First-principles data

formula, space group, case, expt., theory, calculated bandgap energy [eV]
VN, Fm-3m, -, "band gap 0 eV (NaCl type, a metal, no gap)", PBEsol+U, 0.00
ordered Cd0.5Zn0.5O, -, "(11-20) surface slab, about 8 Å thick (on the ordered crystal's own axes)", -, HSE06@PBE, 2.11
CuPt-ordered Ga0.5Al0.5As, -, -, -, DFT-LDA, 0.71
AsSbCl3I3, P3, "two-dimensional crystal, 1 layer", -, r2SCAN+rVV10, 3.16
alpha-GaTe, -, -, band gap 1.66 eV (298 K), HSE06@PBE, 1.29
pyrite-type MgTe2(111) slab, Pa-3, 12.3 Å film, -, DFT (PBE), 0.73
wurtzite SiC(11-20) slab, -, "9.3 Å film, hydrogen-capped", "bulk SiC (2H, P63mc): band gap 3.3 eV", DFT (PBEsol), 2.71
orthorhombic MgSiN2(010) slab, -, 9.7 Å film, bulk MgSiN2 (Pna21): band gap 5.6 eV (X-ray emission and absorption), HSE06@PBE, 4.25
Mg12CdAgIn2, I4/mmm, -, -, r2SCAN meta-GGA, 0.00
Ge5Si2C, P3m1, -, -, DFT (PBEsol), 0.00
ZrN, -, "(10-10) surface slab, about 11 Å thick", -, DFT (PBE), 0.00
B1 PbS, -, -, band gap 0.41 eV (bulk), GW (G0W0 from PBE), 0.77
monoclinic ZrO2(010) slab, -, 10.4 Å film, bulk ZrO2 (P21/c): band gap 5.5 eV, PBE0@PBE, 4.13
In4TeSeS2, Cm, "sheet, 3 layers", -, HSE06@PBE, 1.39
In2SiGeO7, Cm, -, -, SCAN, 3.07
Hf4Sn2SiGeO16, Pmmm, -, -, DFT (PBE), 1.91
rocksalt PbTe, Fm-3m, -, "band gap 0.29 eV (powder, diffuse reflectance)", HSE06 hybrid DFT, 1.20
YAl2N3, Cmc21, -, -, DFT-LDA, 2.14
ferroelectric LiNbO3, R3c, -, "band gap 4.2 eV (trigonal, single crystal)", HSE06@PBE, 5.46
YGa2N3, Cmc21, -, -, HSE06 hybrid DFT, 3.69
GeS, -, two-dimensional crystal, -, HSEsol, 2.31
Sb2S3, R-3m, "two-dimensional crystal, 1 layer", "bulk Sb2S3 (antimonite, Pnma): band gap 1.7 eV", optB88-vdW, 0.81
Ge3Sn3Si2, Cm, -, -, HSEsol, 0.23
tetragonal ZnF2, -, -, band gap 7.0 eV, DFT-LDA, 3.31
AlTaO4, C2/m, -, -, PBE0@PBE, 6.72
HfMoN2(11-20) slab, P-6m2, 3.6 Å film, -, DFT (PBEsol), 0.00
ordered MoSe0.5S1.5, -, two-dimensional crystal, -, HSE03, 1.92
matlockite-type BaFCl, P4/nmm, "(100) surface, 4.4 Å film", -, HSE06@PBE, 6.88
CaF2, Pnma, "(010) surface, 7.3 Å film", bulk CaF2 (Fm-3m): band gap 12.1 eV, vdW-DF-C09, 6.96
Mg4Zn3O7, C2/m, "(100) surface, 9.5 Å film", -, HSE06@PBE, 3.33
CaPbHf2O6, Pmm2, -, -, HSE06 hybrid DFT, 4.56
hexagonal LaCl3(0001) slab, -, 8.6 Å film, bulk LaCl3 (P63/m): band gap 7.0 eV, HSE06 hybrid DFT, 5.92